Calculated properties

B2 TiCo (Pm3̄m, cubic) by HSE => bulk modulus 146 GPa; vs experiment: bulk modulus 154 GPa
PbFeO(BO₃) (Pnma, orthorhombic) by RPBE, Reuss's bound, as under hydrostatic pressure => bulk modulus 31 GPa
Mn₂SiO₄ (Pnma, orthorhombic) by rev-vdW-DF2 => bulk modulus 121 GPa; vs experiment: bulk modulus 128 GPa (300 K, isothermal, isotropic average)
rock-salt CrN (Fm3̄m, cubic) by HSEsol => bulk modulus 292 GPa; vs experiment: bulk modulus 257 GPa (powder, 300 K, synchrotron X-ray diffraction in a large-volume press)
skutterudite RhAs₃ by r²SCAN => bulk modulus 128 GPa; vs experiment: bulk modulus 130 GPa (skutterudite)
BaSO₄ (Pnma, orthorhombic) by PBEsol, Reuss's bound at 300 K, on the crystal relaxed again in that => bulk modulus 51 GPa; vs experiment: bulk modulus 58.9 GPa (barite, isotropic polycrystal average)
AlTi₄N₃ MAX phase by DFT-LDA => bulk modulus 225 GPa; vs experiment: bulk modulus 185 GPa (sound velocities)
BiMn₂O₅ (Pbam, orthorhombic) by r2SCAN+U, Reuss's bound at 300 K => bulk modulus 128 GPa; vs experiment: bulk modulus 138 GPa (synchrotron powder XRD in diamond anvil cell)
α-PbAlO(BO₃) by SCAN, Reuss's bound, as under hydrostatic pressure => bulk modulus 85 GPa
titanite (CaTiSiO₅) (C2/c, monoclinic) by revPBE => bulk modulus 114 GPa; vs experiment: bulk modulus 131.4 GPa (titanite structure, A2/a, isothermal, high-pressure phase, fit to data above 3.6 GPa, K' fixed at 4, high-pressure X-ray diffraction)
aragonite-type SrCO₃ by BLYP => bulk modulus 54 GPa; vs experiment: bulk modulus 59 GPa (strontianite (aragonite type), single crystal, 298 K, adiabatic, from single-crystal stiffnesses, Brillouin spectroscopy)
orthorhombic ZnSb (Pbca, orthorhombic) by BEEF-vdW => bulk modulus 41 GPa; vs experiment: bulk modulus 54.8 GPa (roughly, at 300 K, from ultrasonic elastic constants)
rock-salt YSb (Fm-3m) by r2SCANh => bulk modulus 64 GPa; vs experiment: bulk modulus 58 GPa
monoclinic CaSi₂O₅ by MS2, Reuss's bound, as under hydrostatic pressure => bulk modulus 170 GPa; vs experiment: bulk modulus 178.2 GPa (single crystal, single-crystal X-ray diffraction to 5.9 GPa)
zinc-blende CdSe (F4̄3m, cubic) by HSEsol => bulk modulus 55 GPa; vs experiment: CdSe (wurtzite, P63mc): bulk modulus 53 GPa
alunite (KAl₃(SO₄)₂(OH)₆) by MS2, Reuss's bound, as under hydrostatic pressure => bulk modulus 52 GPa